Simulation summary

PBE predicts that BaSrHf2O6 (space group P4/mmm) (-1% biaxial strain in the (001) plane) has an out-of-plane strain ε_⊥ for the (001) orientation of 0.474 %. PBEsol predicts that a sheet of MnBi2S4 has an electron affinity χ of 4.70 eV. r2SCAN gives K₂CuSbCl₆ (space group Fm-3m) a density of 2.957 g/cm3, an avg. NN distance r_NN of 2.715 Å, a unit-cell edge length a of 10.23 Å and a ⟨d_NN⟩ (Cu site, 6-fold coordination) of 2.468 Å. PBE gives M'-YTaO4 (space group P2/c) a V/N of 12.6 Å3/atom. When YTaO4 (P2/c) is measured, the volume is 12.21 Å³/atom (diffraction). PBEsol gives LiScS2 (space group P-6m2) a bulk modulus K of 64 GPa. GW (G0W0 from PBE) gives cubic BiF₃ a calculated band-gap energy of 5.57 eV. PBEsol gives the magnesium cadmium zinc sulfide Mg₃CdZn₂S₆ (space group P3m1) (fixed Mg₃CdZn₂Se₆ cell) an effective mass of electrons of 0.17 m₀. PBE predicts that the potassium scandium lead oxide KScPb₂O₆ (space group Amm2) has a V/N of 16.0 Å3/atom. MACE-MPA-0 (machine-learned potential) predicts that the strontium lead ruthenium oxide SrPbRu₂O₆ (space group I-42m) (-0.5% biaxial strain parallel to (001)) has a total energy per atom referenced to zero strain of 0.276 meV atom⁻¹ and a mean in-plane stress (negative in compression) of -0.695 GPa. PBE gives TaSbSe₅ (space group Cmcm) a V/N of 47.7 Å3/atom. PBE+U predicts that the strontium chromium vanadium oxide Sr₂CrV₂O₉ (space group Cc) has an enthalpy of formation of -2.64 eV/atom. PBE+D3(BJ) predicts that NbSSe (space group R3m) has a V/N of 19.7 Å3/atom. PBE gives intermetallic Fe₂Co₃Pt₃ (space group P-4m2) (uniaxial strain ∥ [001]: -2.4%) an average transverse strain of 0.930 %. PBE predicts that LaYGa2O6 (space group Fm-3m) (remark: doubtful: it includes the strain energy of another functional's geometry) has an enthalpy of formation of -2.45 eV/atom. optB88-vdW predicts that Hf3TiN4 (space group I4/mmm) (-1.2% biaxial strain in the (001) plane) has a calculated band-gap energy of 0.00 eV. LDA gives the manganese sulfide MnS (space group P6₃/mmc) a Fermi-surface average of v_F of 2.913 10⁵ m/s and a largest local magnetic moment (spin contribution) of 3.303 Bohr magnetons. In the lab, MnS (α, Fm-3m) shows an ordered moment of 5 μB (for Mn, 4.2 K).